First-principles data

Within HSE06, V5Co (Cmmm) (remark: without LO-TO splitting) is found to have a highest phonon wavenumber at q = 0 (without LO–TO splitting) of 328 cm-1.

C₄GeSi₃Sn₂ (R3m) (P = 3 GPa) was studied in r2SCAN (remark: without LO-TO splitting), where its highest phonon wavenumber at q = 0 (without LO–TO splitting) equals 829 cm-1.

Within r2SCAN+rVV10, the lead cadmium sulfide PbCdS₂ (Amm2) (remark: without LO-TO splitting) is found to have a highest phonon wavenumber at q = 0 (without LO–TO splitting) of 249 cm-1.

Within optPBE-vdW, ZrPt₂Ni intermetallic (P4/mmm) (remark: without LO-TO splitting) is found to have a highest phonon wavenumber at q = 0 (without LO–TO splitting) of 188 cm-1.

TiCu₂Co₂ intermetallic (I4/mmm) was studied in r2SCAN (remark: without LO-TO splitting), where its highest phonon wavenumber at q = 0 (without LO–TO splitting) equals 268 cm-1.

GeSe (I4/mmm) (at 2 GPa) was studied in r2SCAN+rVV10 (remark: without LO-TO splitting), where its highest phonon wavenumber at q = 0 (without LO–TO splitting) equals 193 cm-1. In the lab, GeSe (gamma, hexagonal layered, P63mc) at ambient pressure shows a highest zone-centre phonon of 269 cm⁻¹ (Raman spectroscopy).

Within LDA, TiRuCoGa intermetallic (F4̄3m) (remark: without LO-TO splitting) is found to have a highest phonon wavenumber at q = 0 (without LO–TO splitting) of 267 cm-1.

Within r2SCAN, FeCo₄Al₃ intermetallic (P4/mmm) (remark: without LO-TO splitting) is found to have a highest phonon wavenumber at q = 0 (without LO–TO splitting) of 414 cm-1.

Within MACE-MPA-0 (machine-learned potential), AsBiPSbSc₄ (P2/m) (remark: without LO-TO splitting) is found to have a highest phonon wavenumber at q = 0 (without LO–TO splitting) of 300 cm-1.

Within PET-MAD-S 1.6 (machine-learned potential), Ca₄ClSbTe₂ (I4/mmm) (remark: without LO-TO splitting) is found to have a highest phonon wavenumber at q = 0 (without LO–TO splitting) of 190 cm-1.

the cesium indium antimonide Cs₂InSb (Amm2) was studied in PET-MAD-S 1.6 (machine-learned potential) (remark: without LO-TO splitting), where its highest phonon wavenumber at q = 0 (without LO–TO splitting) equals 136 cm-1.

TaPt (P4/mmm) was studied in r2SCAN (remark: without LO-TO splitting), where its highest phonon wavenumber at q = 0 (without LO–TO splitting) equals 161 cm-1.